DFT results

r2SCAN meta-GGA predicts that AcAuPb (P63mc, No. 186) has a volume of 29.6 Å³/atom.
the Bethe-Salpeter equation for an X-ray absorption spectrum (on r²SCAN's bands) gives (HF)3(NF3) (P1, No. 1) a cross-section at the first peak of the N K edge by the Bethe-Salpeter equation of 24.801 Mb.
r²SCAN+rVV10 with independent particles and HSE06's gap gives caesium dibromochloride (Pnma, No. 62) an electronic permittivity by independent particles of 3.87, a Abbe number of 11.5, a spread of the onset of absorption between polarisations of 0.28 eV and an absorption coefficient at 589 nm of 0.00 per μm.
DFT (PBEsol) predicts that BaPd2Sn2 (P4/nmm, No. 129) has a density of 8.22 g/cm³ and a states at Fermi level of 0.58 per eV per atom.
r2SCAN meta-GGA predicts that Ca2HfTiO6 (R3, No. 146) has a volume of 12.2 Å³/atom.
r²SCAN+rVV10 gives CsCuZrSe3 (Cmcm, No. 63) a density of 5.50 g/cm³, an energy above competing phases of -87 meV/atom and a cohesive energy of 4.50 eV/atom.
r2SCAN meta-GGA predicts that KAl2Ge (P4/nmm, No. 129) has a ratio of the middle to the lowest plasma frequency of 16.5.
HSE06 hybrid DFT gives double perovskite barium indium tantalate a magnetic moment of 0.00 μB/atom.
r2SCAN meta-GGA gives Sr2HfSnO6 (R-3) an electron effective mass of 0.41 m_e.
r2SCAN meta-GGA predicts that PbTi2O5 (Pmmn, No. 59) has a holes' distance to the next band at their edge of 0.30 eV, an electrons' least distance to the next band, among the states near their edge of 0.25 eV and a holes' least distance to the next band, among the states near their edge of 0.04 eV.
r2SCAN meta-GGA gives skutterudite Sn3Ir2Se3 a formation energy of -0.53 eV/atom.
r2SCAN meta-GGA gives KLi6TaO6 (R-3m, No. 166) a magnetic moment of 0.00 μB/atom.
r²SCAN+rVV10 gives Ba4CdPb6 (P-6m2, No. 187) a density of 7.57 g/cm³, an energy above competing phases of 57 meV/atom, a cohesive energy of 3.22 eV/atom and a states at Fermi level of 0.45 per eV per atom.
r2SCAN meta-GGA gives rubidium metaarsenite (I-4, No. 82) a magnetic moment of 0.00 μB/atom.
r²SCAN+rVV10 gives TaO2(ClO2) (P21, No. 4) a magnetic moment of 0.00 μB/atom.
a learned potential, quasi-harmonic to first order, on a structure that the potential relaxed and DFT didn't predicts that C40 niobium digermanide has a mean linear thermal expansion at 300 K by a learned potential of 9.5 10⁻⁶/K, a mean linear thermal expansion from 300 to 1000 K by a learned potential of 10.0 10⁻⁶/K, a mean Grüneisen parameter at 300 K by a learned potential of 1.78, a thermal pressure coefficient at 300 K by a learned potential of 4.31 MPa/K, a thermal expansion along a at 300 K by a learned potential of 9.5 10⁻⁶/K and a thermal expansion along b at 300 K by a learned potential of 9.5 10⁻⁶/K.
r2SCAN meta-GGA gives Pa3Ni6Ga5 (Immm, No. 71) a spin polarisation of the current, negative for the minority spin of 0.0 %, a lowest plasma frequency of any direction of 2.30 eV, a highest plasma frequency of any direction of 3.42 eV, a resistivity times mean free path of 17.9 10⁻¹⁶ Ω m², a resistivity times mean free path, along the best axis of 14.5 10⁻¹⁶ Ω m² and a resistivity times mean free path, along the worst axis of 26.2 10⁻¹⁶ Ω m².
r²SCAN+rVV10 predicts that K2MgCdP2 (Ibam) has a computed Kane energy of the transition across the least direct gap of 2.50 eV and a computed height of the onset of absorption above the band gap of 0.14 eV.
HSE06 hybrid DFT predicts that Rb2CuTaS4 (Fddd, No. 70) has a computed band gap of 2.93 eV.
DFT (PBE) gives NaAu3Bi2 (P3m1, No. 156) a magnetic moment of 0.00 μB/atom.
r2SCAN meta-GGA gives ThPtCd (Pnma, No. 62) a volume of 23.1 Å³/atom.
r2SCAN meta-GGA gives BaMgBiH (P3m1, No. 156) a volume of 26.9 Å³/atom.
HSE06 hybrid DFT gives zinc titanium nitride (I-42d, No. 122) a computed band gap of 2.74 eV.
r2SCAN meta-GGA gives K2NaB3O6 (C2/c, No. 15) an energy above competing phases of 12 meV/atom.
r²SCAN+rVV10 predicts that CsICl (I4/mmm) has a density of 3.74 g/cm³ and a cohesive energy of 2.73 eV/atom.
r2SCAN meta-GGA gives skutterudite YRu4P12 a magnetic moment of 0.00 μB/atom.
r2SCAN meta-GGA predicts that ZGP (Pna21, No. 33) has a volume of 19.9 Å³/atom. When ZnGeP2 (I-42d) is measured, the volume is 20.05 Å³/atom (diffraction).
r2SCAN meta-GGA predicts that NaLiAgSn (F-43m, No. 216) has a density of 5.33 g/cm³, a cohesive energy of 2.41 eV/atom and a states at Fermi level of 0.322 per eV per atom.
r²SCAN+rVV10 predicts that AcGaF6 (R-3) has a computed band gap of 7.56 eV.
r²SCAN+rVV10 gives YBiTa2O8 (P2) a magnetic moment of 0.00 μB/atom.
r2SCAN meta-GGA gives ZrCu5 (F-43m, No. 216) a density of 8.55 g/cm³, a cohesive energy of 4.33 eV/atom and a states at Fermi level of 0.63 per eV per atom.
r2SCAN meta-GGA predicts that Sr3SiO (Imma, No. 74) has an electron effective mass of 0.22 m_e.